compound, space group, system, method, result, measured
monoclinic In₄As₂NP, Cm, 1 GPa, LDA, calculated energy gap 0.00 eV, -
anhydrite II (CaSO₄), -, -1.6% [100] uniaxial strain, MS2, calculated minimum direct band gap 7.145 eV, -
orthorhombic Ga₅AlN₆, Cmmm, ε_biax = -1% in the (001) plane, GFN1-xTB (tight binding), atomic volume 10.7 Å^3/atom, -
BaZn2O3, Immm, -, LDA, CBM effective mass 0.32 m0, -
trigonal Ga₂AlN₃, P3m1, -1.5% [0001] uniaxial strain, DD-RSH-CAM, calculated energy gap 4.27 eV, "Ga2AlN3 (alloy, P63mc): band gap = 4.09 eV (film, photoluminescence peak)"
rhombohedral MgZn₂WO₆, R3, -, r2SCAN, Debye temperature from elastic constants 509.6 K, -
orthorhombic AgSn₄, Ccce, -, HSE06, atomic volume 25.6 Å^3/atom, -
trigonal Na₂LiRhH₆, P-3m1, -, optB88-vdW, atomic volume 11.7 Å^3/atom, -
tetragonal BeAg₂SnTe₄, I-4, -, HSE06, calculated energy gap 1.18 eV, -
zinc-blende HgSe, F-43m, -, PBEsol, lattice parameter along the a axis 6.146 Å; mass density 7.999 g/cm3; mean nearest-neighbour distance 2.661 Å; avg. distance from Se to its 4 NNs 2.661 Å, "a = 6.08 Å, density = 8.25 g/cm³ (300 K)"
trigonal Hf₂ZrVN₄, P3m1, -, r2SCAN, E_form -1.59 eV per atom, -
tetragonal V₄PdZn, P4/mmm, -, r2SCAN, lowest zone-center optical phonon frequency (negative if imaginary) 65.16 cm⁻¹, -
tetragonal Mo₃In, P4/mmm, -, r2SCAN+SOC, E_form 0.24 eV per atom, -
monoclinic Ca₂MgN₂, C2/m, ε_biax = -0.5% in the (001) plane, MACE-MPA-0 (machine-learned potential), lowest zone-center optical phonon frequency (negative if imaginary) 139.5 cm⁻¹, -
D1a WNi₄, -, -, PBEsol+DMFT, largest long-lived d-shell local moment in the paramagnetic state 0.087 μ_B; largest unscreened (instantaneous) d-shell local moment 1.043 μ_B; mass enhancement m*/m 1.372, -
monoclinic Ag₂HgSnSTe₃, Cm, -, optB86b-vdW, atomic volume 31.1 Å^3/atom, -